Computed values

Sr4Au3Sb (space group I4/mmm), biaxially strained by -1% in the (001) plane by HSE12s+SOC → calculated energy band gap 0.00 eV
α-CdP2, pressure: 2 GPa by DFT-HSE06 → calculated energy band gap 2.14 eV [observed: CdP2 (P43212) at ambient pressure: band gap = 2.02 eV (single crystal, 293 K)]